Simulation summary

* BaCd2Sb2 (space group P-3m1): PET-OMAD-S (machine-learned potential) (remark: without LO-TO splitting) highest Γ-point phonon frequency 137 1/cm
* Cs3Sb (space group #194): HSE06@PBE theoretical smallest direct gap 0.798 eV; vs measured: Cs3Sb (alloy, Fd-3m): band gap 1.6 eV (300 K)
* CuAu-type NbIr: r2SCAN formation energy per atom -0.6 eV/atom
* BN (space group #194): rev-vdW-DF2 total energy per atom referenced to the wurtzite (B4) structure 1751 meV/atom